1. Ru-Co-Ni compound RuCoNi (Cm), +1.2% biaxial strain in the (100) plane: DFT-PBEsol average volume per atom 11.6 Å^3/atom
2. HgZn4S3Se2 (Cm), +1% biaxial strain in the (0001) plane: DFT-PBEsol average volume per atom 21.9 Å^3/atom
3. Hf3ZrN4 (Cmmm): DFT-PBE average volume per atom 11.7 Å^3/atom
4. NaLiTa2O4 (P-3m1), +0.8% biaxial strain in the (0001) plane: DFT-PBEsol average volume per atom 10.3 Å^3/atom
5. ordered AlP0.2As0.8 (R3m): MACE-MPA-0 (machine-learned potential) average volume per atom 22.8 Å^3/atom
6. magnesium niobium oxide MgNb2O6 (P4_2/mnm), -1% biaxial strain in the (001) plane: DFT-PBEsol average volume per atom 11.2 Å^3/atom [lab value: unstrained MgNb2O6 (Pbcn): volume 11.31 Å³/atom (diffraction)]
7. ordered Cd0.5Zn0.5O (Pmc2_1), +3% uniaxial strain along [001]: PET-OMAD-S (machine-learned potential) average volume per atom 13.9 Å^3/atom
8. ordered Sc0.75In0.25N (Cmmm), +2% uniaxial strain along [001]: DFT-PBE average volume per atom 12.0 Å^3/atom